When silver cobalt tin sulfide (Ag₂CoSnS₄) (I-4) is calculated with HSEsol, the computed band gap is 1.79 eV.
When SrNbPS2 (P4/mmm) is calculated with HSE06 (remark: doubtful: it includes the strain energy of another functional's geometry), the formation energy is -1.07 eV/atom.
When CuSbF₆ (P3m1) is calculated with LDA+U, the computed band gap is 0.00 eV.
We ran r2SCAN on molybdenum phosphide (MoP₂) (Cmc2₁) (under uniaxial strain of -0.75% in the [100] direction) and found that its longest distance from P to its first shell of neighbours is 2.161 Å and its mean transverse strain is 0.160 %.
We ran SevenNet-0 (machine-learned potential) on strontium calcium ruthenium oxide (SrCaRu₂O₆) (C2/m) and found that its volume is 12.0 Å³/atom.
We ran PET-OMat-S (machine-learned potential) on Mg2Fe3Ge (R-3m) and found that its formation energy is -0.06 eV/atom.
We ran TPSS on the Au-Zn compound Au₅Zn (P-62m) (under uniaxial strain of -1.5% in the [0001] direction) and found that its density of states within about 0.2 eV of the Fermi level is 0.273 states/eV per atom.
We ran LDA+U on CuS₂C₂O₆F₆ (P-1) and found that its largest spin moment on one atom is 0.713 μB.
When SrCu2O2 (I41/amd) (-2% biaxial strain in the (100) plane) is calculated with HLE16, the electron effective mass is 0.82 m_e.
When yttrium tantalum oxide (YTaO₄) (P-4m2) (under 2.5 GPa pressure) is calculated with r2SCAN (remark: without LO-TO splitting), the highest zone-center phonon is 686 cm-1. Experiment gives YTaO4 (C2/c) at ambient pressure a highest zone-centre phonon of 825 cm⁻¹ (powder, Raman at room temperature).
We ran r2SCAN on the Ca-Pt compound Ca₈Pt (Fm-3m) (lattice fixed to that of Ca₈Co) and found that its mean distance to the nearest neighbour is 3.044 Å and its mean distance from the Pt site to its 6 nearest neighbours is 2.789 Å.
When SiC (P3m1) (under uniaxial strain of -2% in the [1-100] direction) is calculated with PET-OMAD-S (machine-learned potential), the volume is 10.2 Å³/atom. When unstrained SiC (R3m) is measured, the volume is 10.33 Å³/atom (diffraction).
When Sr2Mg2ZnCu3Si4 (Cm) is calculated with r2SCAN, the formation energy is -0.30 eV/atom.
We ran r2SCAN+D3(BJ) on C₁₀H₈Br₂Fe (P2₁) (under 3 GPa pressure) and found that its longest distance from Br to its first shell of neighbours is 1.872 Å and its change in volume is -14.31 %.
We ran r2SCAN on In4STe5 (C2/m) (remark: doubtful: this method may have relaxed the cell to another structure than the given one) and found that its density of states within about 0.2 eV of the Fermi level is 0.254 states/eV per atom.
When the Mg-Nb-Pt compound MgNbPt₂ (P4/mmm) is calculated with PBEsol, the density of states within about 0.2 eV of the Fermi level is 0.378 states/eV per atom.